DFT results

Crystal, Space group, Case, Method, Remark, Result, experiment
Ca2Mg2Cu, -, "(11-20) thin film, approximately 8 Å thick, indexed in the ordered unit cell, with Ba on the outermost Ca sites", r²SCAN, doubtful, D(E) averaged from about 0.2 eV below to about 0.2 eV above E_F 0.777 states/eV per atom, -
Ba3NiN2O, "P4/mmm, No. 123", "arsenic substituting for oxygen, 1 in every 4 substituted", r²SCAN, -, net spin magnetisation per cell 7 μ_B; highest spin magnetic moment among all atomic sites 0.991 μ_B, -
HfZr3Se8, "R-3m, No. 166", "freestanding sheet, 2-layer", rVV10, -, cleavage energy 0.37 J/m^2, -
Ta2Nb4C3N3, P-3m1, "neutral Nb vacancy (site 1 of 2), 48-atom cell, from the pure elements", HSE06, doubtful: it includes the strain energy of another functional's geometry, energy of formation 3.11 eV, -
LiAuH2, R-3m, "(11-20) surface, 14.1 Å film", r2SCAN+D3(BJ)-ATM, -, VBM depth below vacuum 4.83 eV, -
Au6InBi5, "R32, No. 155", -, PBEsol, -, average volume per atom 24.6 Å^3/atom, -
indium monotelluride (InTe), "R-3m, No. 166", -, HSE06+D3, -, computed band-gap energy 0.94 eV, "InTe (tetragonal TlSe-type, I4/mcm): band gap = 0.4 eV (77 K, scanning tunnelling spectroscopy)"
Nb3W2Mo(110) slab, "P4mm, No. 99", film thickness 9.0 Å, PBEsol, -, D(E) averaged from about 0.2 eV below to about 0.2 eV above E_F 0.864 states/eV per atom, -
1T-TaS2, P-3m1, "Cr substituting for Ta, 1 in 9", optB86b-vdW, doubtful: it includes the strain energy of another functional's geometry, substitutional energy 1.20 eV, -
Al5PSb4(100) slab, "I-4, No. 82", film thickness 14.2 Å, HSE06, -, VBM depth below vacuum 4.95 eV, -
Cd2TeSe, "Pmc2_1, No. 26", -, r²SCAN, -, directionally averaged hole effective mass (harmonic mean) 0.252 m0, -
HfZr6In, "P4/mmm, No. 123", "neutral missing indium atom, pure-element reservoirs, 32-atom supercell", SevenNet-l3i5 (machine-learned potential), -, energy of formation 2.26 eV, -
Ir2Co, C2/m, "(001) surface, 12.0 Å film", LDA, -, D(E) averaged from about 0.2 eV below to about 0.2 eV above E_F 1.461 states/eV per atom; spin polarization near the Fermi level -3.66 %; highest spin magnetic moment among all atomic sites 1.387 μ_B, -
Cu3Zn, "I4/mmm, No. 139", "gallium substituting for zinc, 1 in every 9 substituted", MACE-MPA-0 (machine-learned potential), -, substitutional energy -0.18 eV, -
HfTi4C2N3, "R3m, No. 160", "neutral missing hafnium atom, pure-element reservoirs, 40-atom supercell", r²SCAN, -, energy of formation 4.58 eV, -
GaAl3P3Bi, Cm, -, r²SCAN, -, average volume per atom 22.9 Å^3/atom, -
Ti3InO, Cmcm, -, SCAN+rVV10, doubtful: it includes the strain energy of another functional's geometry, E_f -1.35 eV atom⁻¹, -
CoPtCuAl5, P4mm, -, PBEsol, -, transverse sound velocity v_t of the polycrystalline aggregate 2.620 km/s; Debye temperature Θ_D from the average sound velocity 365.7 K, -
Ni2ZnAl2, "P-3m1, No. 164", -, LDA, -, computed band-gap energy 0.00 eV, -
Cd5S3Se2(100) slab, "Imm2, No. 44", film thickness 8.4 Å, HSE06, -, electron affinity (EA) 3.99 eV, -
B1 indium(III) arsenide(110) slab, -, film thickness 4.0 Å, r²SCAN, -, surface energy σ 0.46 J/m^2, "InAs (F-43m): surface energy = 0.43 J/m² (single crystal, (110) face, indentation)"
CaY3Zr2N6(100) slab, "C2/m, No. 12", film thickness 21.3 Å, MS-PBEl, -, D(E) averaged from about 0.2 eV below to about 0.2 eV above E_F 0.137 states/eV per atom, -
L12 PdCu3, Pm-3m, -, WC, -, D(E) averaged from about 0.4 eV below to about 0.4 eV above E_F 0.409 states/eV per atom, -
W2RuPt, "I4/mmm, No. 139", -, AM05, -, D(E) averaged from about 0.4 eV below to about 0.4 eV above E_F 0.516 states/eV per atom, -